DFT results

Experimentally, C5H2Br2S3 (P21/c) has a volume of 17.59 Å³/atom (120 K, diffraction).
Q: What does r2SCAN+rVV10 give for C5H2Br2S3 (space group P21/c)?
A: The volume is 17 Å³ per atom.

Q: What does r2SCAN give for HfFePt2 (space group P4/mmm)?
A: The volume is 15 Å³ per atom.